Computed values

We ran r²SCAN+rVV10 on a shorted capacitor of wurtzite Al0.86Sc0.14N (0001) between Ru(0001) electrodes (8 cation planes thick, ordered alloy with zigzag chains of the rarer cation, hcp Ru strained to fit the film, abrupt single-domain model) (remark: not checked against measurements) and found that its polarization along the film normal for the mid-film geometry at zero electric field, with respect to the layered hexagonal structure is 124.5 μC/cm², its electric displacement at the centre of the film is 125.3 μC/cm², its out-of-plane lattice strain in the center of the film relative to bulk under the same in-plane strain is 0.1 % and its mean out-of-plane polar shift between the cation and anion sublattices in the bulk is 0.56 Å.
When the gas-phase reaction ZnH(OH) → Zn + H2O is calculated with transition-state theory on CCSD(T)//PBE0-D3(BJ) (remark: not checked against measurements), the log10 k∞ (s⁻¹) at 200 °C is -16.0, the log10 k∞ (s⁻¹) at 300 °C is -10.7 and the log10 k∞ (s⁻¹) at 400 °C is -7.0.
When the reaction HfCl2(OH)(g) → HfCl2(g) + OH(g) is calculated with CCSD(T)//ωB97X-D3(BJ) (remark: not checked against measurements; spin-contaminated), the D_0 is 5.65 eV.
When non-crystalline Al2Y (melt-quenched) is calculated with r²SCAN on PBEsol geometries (remark: a learned potential made the glass), the approximate Al share of the PDOS at EF is 21 % and the approximate Y share of the PDOS at EF is 79 %.
When the band of the bend of OH bonded to Si (mixed with the motion of the slab's own bonds; 4 modes per cell) on silicon (100)-(2×1) surface with one OH group and one hydrogen atom per dimer and the groups lined up on one side of the row (1.2 nm² cell) is calculated with PBEsol (remark: not checked against measurements), the IR intensity per cell with the field normal to the surface is 60 km/mol.
When a Sn atom (in C4H13N2OSn; bonded to O and 2 N, and to O of the surface) of the adsorbed product of the step O-Sn(NMe2)3* + H2O → O-Sn(NMe2)2(OH)* + HNMe2 (earlier: Sn(NMe2)4 binds at O-H and loses NMe2 as HNMe2) on hydroxylated α-cristobalite SiO2(101) (single silanols, 4.9 OH/nm²) (coverage 0.61 per nm²) is calculated with HSE06 ΔSCF on r²SCAN+rVV10 geometries (remark: its lab check passed, but had no case like this; its calibration, in a metal, may not carry over; the product may have lower forms), the EB(Sn 3d5/2) (adsorbate-free surface E_vac = 0, calibrated to one experimental line) is 492.95 eV.
We ran a collision-limit estimate on r²SCAN-D4//PBE0-D3(BJ) on the gas-phase reaction ScCl2(OSiMe3) → ScCl2 + OSiMe3 (remark: not checked against measurements) and found that its common logarithm of an upper bound on the high-pressure-limit rate constant in s⁻¹ at 200 °C is -41.4, its common logarithm of an upper bound on the high-pressure-limit rate constant in s⁻¹ at 300 °C is -30.8 and its common logarithm of an upper bound on the high-pressure-limit rate constant in s⁻¹ at 400 °C is -23.4.
When the reaction BH2OC(CH3)(CHC(CH3)(O))* → acac* + BH2* on Co(0001) (acac: acetylacetonate) is calculated with optB88-vdW//rev-vdW-DF2 (remark: the same calculation in rev-vdW-DF2 missed its lab check), the activation energy from the adsorbed reactant is 0.80 eV and the apparent activation energy relative to the gas-phase reactant is -0.67 eV.
When gaseous ZrBr3⁺ (singlet, cation of: zirconium tribromide) is calculated with ωB97X-D3(BJ), the harmonic normal-mode frequency no. 1 of 6 counted from the lowest is 64 cm-1, the harmonic normal-mode frequency no. 2 of 6 counted from the lowest is 74 cm-1, the harmonic normal-mode frequency no. 3 of 6 counted from the lowest is 74 cm-1, the harmonic normal-mode frequency no. 4 of 6 counted from the lowest is 307 cm-1, the harmonic normal-mode frequency no. 5 of 6 counted from the lowest is 373 cm-1 and the harmonic normal-mode frequency no. 6 of 6 counted from the lowest is 373 cm-1.
When the reaction Mo((CH3)3CN)2(N(CH3)2)2* + H* → Mo((CH3)3CN)2(N(CH3)2)* + HN(CH3)2* on Mo/N-terminated β-Mo2N(001) is calculated with harmonic transition-state theory on r²SCAN+rVV10//rev-vdW-DF2 (remark: the same calculation in rev-vdW-DF2 missed its lab check on barriers; the program warned about an electronic state; the saddle is only one stage's, and another may be higher; DFT didn't follow the whole path), the log10 of the forward rate constant in s⁻¹ at 200 °C, per site at unit coverages is -6.4, the log10 of the forward rate constant in s⁻¹ at 300 °C, per site at unit coverages is -3.0, the log10 of the forward rate constant in s⁻¹ at 400 °C, per site at unit coverages is -0.6 and the 300 °C reverse rate constant per site at unit coverages, log10(k/s⁻¹) is -2.8.
When the electron-attachment-induced fragmentation of vapor-phase SiHBrI2 into SiHBrI⁻ and neutral I is calculated with PBE0-D3(BJ)//ωB97X-D3(BJ) (remark: not checked against measurements), the thermodynamic threshold (T = 0 K) is 0.42 eV.
We ran HSE06 on Fe on Al's site in α-Al2O3 [R-3c] (charge -1, spin 2, about C1 symmetry, nucleus: Al with 6 O at 1.86 to 1.99 Å, 3.44 Å from the atom with the most spin) (remark: the isotropic part lacks core polarization) and found that its smallest-magnitude principal component of A(²⁷Al) is 1.02 MHz, its principal ²⁷Al hyperfine coupling of second-largest magnitude is 1.16 MHz and its largest-magnitude principal value of the ²⁷Al hyperfine tensor is 2.76 MHz.
We ran r²SCAN-D4//ωB97X-D3(BJ) on the gas-phase ion-pair formation e⁻ + RhCp(C2Me2)(CO) → Rh(C2Me2)(CO)⁺ + Cp⁻ + e⁻ (C2Me2: 2-butyne) (remark: not checked against measurements) and found that its thermodynamic threshold (T = 0 K) is 8.42 eV.
When the gas-phase reaction Al(N(CH3)2)2(CH3) → Al(N(CH3)2)2 + CH3 is calculated with ωB97M(2)//PBE0-D3(BJ) (remark: not checked against measurements), the ΔH_298K of reaction is 356.7 kJ mol⁻¹.
When the gas-phase dissociative electron attachment e⁻ + ZrCl3(SMe) → ZrCl3⁻ + SMe is calculated with ωB97M-V//ωB97X-D3(BJ) (remark: not checked against measurements; a ground state's spin is unsure), the thermodynamic threshold (T = 0 K) is 2.09 eV.
When rock-salt ScS is calculated with PBEsol, the unit-cell parameter a is 5.147 Å. As measured, it has a = 5.192 Å (Guinier powder X-ray diffraction).
When the aqueous oxidation of the Si-H bond of SiH-H on an edge of a ten-atom cage cut from silicon and capped with H, as on a (100) face (a cluster model of silicon) by HO2⁻ (3 further explicit waters, etchant at 1 mol/L, multistep oxidation) is calculated with PBE0-D3(BJ)/SMD//B3LYP-D4 (remark: this method missed its lab check; the change with temperature is unreliable), the log10 of the Eyring rate constant per bond (s⁻¹) at 80 °C and 1 M etchant is 2.2.
When a Ga atom (bonded to 5 O; 2.91 Å from the defect) at interstitial H (charge -1; as H on metal; nearest metals Ga at 1.6 Å, Ga at 2.4 Å, Ga at 2.9 Å, Ga at 3.0 Å and Zn at 3.1 Å) in amorphous gallium zinc oxide with an atomic Ga:Zn ratio of 5:1 is calculated with HSE06 on r²SCAN geometries (remark: such values missed their lab check; a learned potential made the glass; usually not the lowest form at this charge; the sign means little, as η is near 1), the ⁷¹Ga QCC (C_Q) is 11.3 MHz.
We ran HSE06 ΔSCF on r²SCAN geometries on As on C's site next to interstitial C in C [Fd-3m] (charge -1, atom: As with 5 C at 1.79 to 1.99 Å, part of the defect) (remark: such values missed their lab check) and found that its As 3d core-level shift with respect to As_C in the +1 charge state is -3.18 eV.
We ran HSE06 on r²SCAN+rVV10 geometries on HfO2:Sr (Pca2₁, 3.12% cation-site substitution, 1.56% of O sites vacant for charge balance) ((001) film at -2% biaxial strain, one quasi-random Hf31SrO63 cell, lowest unconstrained path found for polarization reversal in 32 formula units) and found that its computed bandgap (at the transition state) is 5.45 eV.
When the gas-phase dissociative electron attachment e⁻ + CF3OCH3 → CH3OCF2⁻ (rearranged) + F (parent molecule: methyl trifluoromethyl ether) is calculated with ωB97M-V//ωB97X-D3(BJ) (remark: not checked against measurements), the thermodynamic threshold (T = 0 K) is 1.58 eV.
When the gas-phase reaction SiEtCl3 → SiHCl3 + C2H4 is calculated with ωB97M-V//PBE0-D3(BJ) (remark: not checked against measurements), the ΔH_298K for the reaction is 150.1 kJ mol⁻¹, the ΔGr at 298 K and 1 bar is 106 kJ mol⁻¹, the ΔGr at 500 K and 1 bar is 75 kJ mol⁻¹ and the ΔGr at 700 K and 1 bar is 45 kJ mol⁻¹.
We ran r2SCAN on tetragonal SnO2 (P42/mnm) with 6.25% of the Sn atoms replaced by Ta (1.7×10²¹ cm⁻³) (periodic array of neutral dopants, at the undoped r2SCAN lattice, no spin-orbit coupling) (remark: not checked against measurements) and found that its Ω_cell × rms electron–dopant matrix element Mkk′ for k and k′ 0.82 Å⁻¹ apart at 1.90 eV from the band edge is 38 eV Å³.
We ran rev-vdW-DF2//r²SCAN+rVV10 on the reaction 1/2 Br2(g) → Br(surface) on bare Mo(110) following bromine adsorption, 14.3 × 10¹⁴ cm⁻² Br added (0.84 nm² cell) (remark: r2SCAN+rVV10 missed its lab check; a rebuilt layer, which a real surface needn't reach) and found that its cumulative average reaction energy up to this coverage, starting from zero is -1.63 eV and its incremental reaction energy, averaged from 10.7 per nm² up to this coverage is -0.48 eV.
We ran r2SCAN on an In atom (bonded to 6 O; 3.00 Å from the defect) at an O vacancy holding two H (charge +2; as one H on metal and a hydroxyl; the missing O was bonded to 1 In and 2 Zn; nearest metals Zn at 1.9 Å, In at 2.2 Å, Zn at 2.4 Å, In at 3.1 Å and Zn at 3.6 Å) in amorphous In-Ga-Zn oxide (In:Ga:Zn = 2:1:3) (remark: such values missed their lab check, which had only other elements; a learned potential made the glass) and found that its ¹¹⁵In quadrupole coupling C_Q (eQV_zz/h) is -100 MHz and its asymmetry parameter of the nuclear quadrupole interaction is 0.50.
We ran r²SCAN+rVV10 on polar orthorhombic (Pca21) HfO2 ((111) film at -3% biaxial strain, uniform polarization reversal with the polar and spacer layers swapping roles) and found that its transition-state volume per cation is 32.91 Å³ and its computed bandgap (at the transition state) is 5.18 eV.
We ran ωB97X-D3(BJ) on the product complex of the gas-phase ligand exchange Ni(acac)2 + AlCl3 → Ni(acac)Cl + Al(acac)Cl2 (triplet; acac: acetylacetonate) and found that its Ni–O separation for the bond that undergoes scission in the reaction is 3.50 Å, its MBO(Ni–O) for the bond broken during the reaction is 0.00, its Al–Cl separation for the bond that undergoes scission in the reaction is 4.16 Å, its MBO(Al–Cl) for the bond broken during the reaction is 0.00, its r_Ni–Cl (bond formed during the reaction) is 2.19 Å and its nickel-chlorine bond order from Mayer analysis for the bond that the reaction forms is 0.84.
When aqueous [Co(C2H4O7P2)(H2O)3]⁻ (octahedral, quintet, ligand bound by 1 alcohol O and 2 phosphoryl O, protonated at phosphoryl O; ligand, in any protonation state: 1-hydroxyethane-1,1-diphosphonate) is calculated with B3LYP-D4/C-PCM with no outer waters (remark: a ligand is largely a radical, so the oxidation state is only formal), the length of the O–H bond to the most positive H atom is 0.971 Å, the zero-point energy (ZPE) is 411.3 kJ mol⁻¹ and the coordination number of Co is 6.
When the reaction Mo(MeCp)(CO)2(NO) → Mo(MeCp)(CO)(NO)* + CO* (Mo(MeCp)(CO)2(NO) = dicarbonyl(methylcyclopentadienyl)(nitrosyl)molybdenum) at a full inhibitor layer of acetic acid (bound by AcOH → C2H3O2* + ½ H2; 7.4 per nm²) on clean tungsten (110) surface (1.48 nm² cell) is calculated with r²SCAN+rVV10 (remark: not checked against measurements; a product has no bond to the surface, and might desorb; the inhibitors move aside, over an unknown barrier), the reaction energy with the products still adsorbed, referenced to the separated reactants is 1.42 eV.
When the recoil ejection of GeH from the surface of H:Si0.5Ge0.5(100)-2×1 with one terminal H on each of the two atoms of every dimer (kick along the outward normal to the group GeH as a whole, which has 2 Ge-Ge and 1 Ge-Si bonds to the surface and whose Ge lies 1.45 Å below the highest atom, 1.22 nm² cell at 0 K, one trajectory after a recoil of 8.735 eV) is calculated with r²SCAN molecular dynamics, the net spin moment inside the atomic spheres of the GeH at 10.65 fs is 0.00 μ_B, the net spin moment inside the atomic spheres of the GeH at 22.46 fs is 0.00 μ_B, the net spin moment inside the atomic spheres of the GeH at 36.44 fs is 0.00 μ_B, the net spin moment inside the atomic spheres of the GeH at 52.53 fs is 0.02 μ_B, the net spin moment inside the atomic spheres of the GeH at 72.01 fs is 0.08 μ_B and the net spin moment inside the atomic spheres of the GeH at 93.03 fs is 0.00 μ_B.
When (111)-oriented polar orthorhombic Hf0.5Zr0.5O2 (space group Pca2_1) between short-circuited (0001)-oriented ruthenium electrodes (6 cation planes thick, ordered alloy, hcp Ru strained to fit the film, abrupt single-domain model, polarization counted from cubic fluorite, with 1/2 H added for each outermost cation at its top interface) is calculated with PBEsol on r²SCAN+rVV10 geometries (remark: not checked against measurements), the ferroelectric modulation of the two-interface mean electron barrier (P↑ minus P↓) is -0.06 eV and the Eup − E_down per unit area is -0.20 J m⁻².
When polar orthorhombic (Pca21) ZrO2 with Ti on 9.38% of the cation sites (stress-free, one quasi-random Zr29Ti3O64 cell, uniform polarization reversal with oxygen crossing the cation planes, through Pbcm) is calculated with PBEsol (remark: not checked against measurements), the barrier height for polarization switching is 117.5 meV per formula unit, the relative energy of the reversed state (initial state = 0, dopants not redistributed) is 0.4 meV per formula unit and the Psp (half the switching charge along c) is 71.1 μC/cm².